DFT results

Compound & Symmetry & System & Functional & Remark & Result & observed \\
\hline
InP & P4$_2$/mnm, tetragonal & - & HSE06 with spin-orbit coupling & - & difference between the direct and fundamental band gaps (HSE06+SOC) 0.00 eV; HSE06 band gap reduction due to spin-orbit coupling 0.03 eV & - \\
KBiSe$_2$ & R-3m, rhombohedral & - & r²SCAN & - & calculated E$_{gap}$ 1.46 eV & band gap 1.09 eV (powder, diffuse reflectance) \\
F2 Ni1 Si1 Sm2 & P63/mmc, hexagonal & - & r²SCAN & 4f moments left out & magnetization M 0.00 μB/atom & - \\
Li$_4$CaO$_3$ & R-3m, rhombohedral & - & r²SCAN & - & magnetization M 0.00 μB/atom & - \\
Cu2Ti3O7 & P21/c & - & r²SCAN & - & cell volume per atom 12.6 Å³/atom & - \\
Li3Zn4VS8 & P-4 & - & r²SCAN & - & shear modulus of elasticity 20 GPa; Young's modulus 54 GPa & - \\
Mg$_8$TiHg$_7$ & R3m, rhombohedral & - & r²SCAN & - & shear modulus of elasticity 21 GPa; Young's modulus 57 GPa & - \\
ZrCu4Zn & F-43m & (100) surface & r²SCAN & - & work function φ 4.68 eV & - \\